Crystal, Symmetry, System, measured, Functional, Remark, Result
Pb₃SSeTe, "Imm2, No. 44", with the lattice vectors of Sn₃SSeTe, -, GW (G0W0@r²SCAN), -, theoretical bandgap energy 0.51 eV
lithium iron selenide (LiFeSe₂), "I4̄2d, No. 122", -, -, MACE-MPA-0 (machine-learned potential), not the ground state, elastic constant C44 11.60 GPa; νH 0.375; polycrystalline P-wave velocity 3.123 km s⁻¹; polycrystalline transverse sound velocity 1.395 km s⁻¹; elastic-constant Debye temperature TD 165.0 K
titanium(IV) selenide, "R3̄m, No. 166", at 2 gigapascals, -, rev-vdW-DF2, -, electronic density of states near the Fermi level (within about 0.2 eV) 0.343 states/eV per atom; mean carrier speed at the Fermi energy 4.024 10⁵ m/s
Hf-Ru-Ni compound Hf₃Ru₂Ni, "P4/mmm, No. 123", -, -, HSE06, -, theoretical bandgap energy 0.00 eV
BeAg₂GeO₄, "I4̄, No. 82", -, -, SevenNet-0 (machine-learned potential), without LO-TO splitting, highest phonon wavenumber at q = 0 (without LO–TO splitting) 750 cm-1
Cr-Ru compound CrRu, "Pm3̄m, No. 221", -, -, rSCAN, -, cell volume per atom 13.4 Å³/atom
spinel zinc gallium oxide, -, "ε_[001] = +1.6%, uniaxial", -, r2SCAN, -, cell volume per atom 10.4 Å³/atom
Fe-Ni-Sn compound Fe₂NiSn, "P4/mmm, No. 123", with the lattice vectors of Ir₂NiSn, -, HSE06, -, lowest ω_opt(Γ) (< 0 if imaginary) 96.90 cm-1
TiCu2Al, Pm-3m, -, -, EAM (force field), -, highest zone-center phonon frequency of the computed cell 291.0 cm-1; energy relative to the ordered Fm3̄m structure -15.83 meV/atom
MgLiCuGeSTe3, P1, -, -, r2SCAN, -, photon energy at which the absorption coefficient reaches 10 μm⁻¹ 1.525 eV; reflectance (589 nm) 24.21 %; n(589 nm) 2.637; optical extinction coefficient at a wavelength of 589 nm 0.831; n(193 nm) 1.881; optical extinction coefficient at a wavelength of 193 nm 2.070
titanium indium nitride (Ti₂InN), "P6₃/mmc, No. 194", "ε_[11̄00] = -0.8%, uniaxial", -, PBEsol, -, electronic density of states near the Fermi level (within about 0.2 eV) 0.542 states/eV per atom; energy relative to the unstrained structure 0.584 meV/atom; applied uniaxial stress (σ > 0 for tension) -1.731 GPa
Ba2PbS3, P-3m1, P-3m1 order with 17% unlike pairs, -, PET-OMat-S (machine-learned potential), -, energy relative to the P3̄m1 ordering with 33% unlike pairs 0.562 meV/atom
C₆H₁₄N₂, "P2₁/c, No. 14", (001) in-plane biaxial strain of +2.25%, -, rVV10, -, theoretical bandgap energy 4.23 eV
Co-Pt-Cu compound Co₂Pt₂Cu₃, "C2/m, No. 12", (001) in-plane biaxial strain of +0.75%, -, MACE-MPA-0 (machine-learned potential), -, cell volume per atom 13.1 Å³/atom
Pd-Sn compound Pd₂Sn, "Cmc2₁, No. 36", -, -, r2SCAN, -, ΔHf -0.49 eV per atom
scandium sulfide (Sc₆S), "P3̄1m, No. 162", -, -, PBEsol, -, electronic density of states near the Fermi level (within about 0.2 eV) 1.289 states/eV per atom
rubidium zinc chromium fluoride (RbZnCrF₆), "P312, No. 149", -, -, HSE06, -, theoretical bandgap energy 5.46 eV
wolframite indium orthotantalate, "P2/c, No. 13", "ε_[100] = -2%, uniaxial", -, PBEsol, -, theoretical bandgap energy 3.65 eV
silicon dioxide, "I4₁/amd, No. 141", -, SiO2 (P42/mnm): highest zone-centre phonon 966.2 cm⁻¹ (Raman), PBEsol, without LO-TO splitting, highest phonon wavenumber at q = 0 (without LO–TO splitting) 1233 cm-1
U-Pt-In compound UPtIn, "P6̄2m, No. 189", (101̄0) in-plane biaxial strain of +4.5%, "unstrained UPtIn (Fe2P type, P-62m): saturation moment per atom 0.0833 μB (polycrystal, 4.2 K, spontaneous moment)", HSE06, -, net magnetization 0.85 μB/atom
C₄H₁₂Br₄FeP, "F4̄3m, No. 216", at 2 gigapascals, -, rVV10, -, cell volume per atom 13.1 Å³/atom
hafnium zirconium tin telluride (HfZrSnTe₆), "P3m1, No. 156", (112̄0) in-plane biaxial strain of +0.8%, -, r²SCAN+rVV10, -, unit-cell parameter a 4.049 angstrom; unit cell dimension c 20.50 angstrom; calculated density 6.619 g/cm3; mean nearest-neighbour distance 2.914 angstrom; minimum first-shell distance around Zr 2.915 angstrom; longest center-to-vertex distance in the Zr coordination polyhedron 2.925 angstrom
In2Ga3As5, Imm2, -, -, r2SCAN, -, unit-cell parameter a 4.127 angstrom; cell parameter along the b axis 20.72 angstrom; unit cell dimension c 5.832 angstrom; calculated density 5.416 g/cm3; mean nearest-neighbour distance 2.486 angstrom; minimum first-shell distance around As 2.449 angstrom
zirconium cobalt silicide (ZrCoSi), "Pnma, No. 62", (100) in-plane biaxial strain of +3%, -, r²SCAN+SOC, -, electronic density of states near the Fermi level (within about 0.4 eV) 0.703 states/eV per atom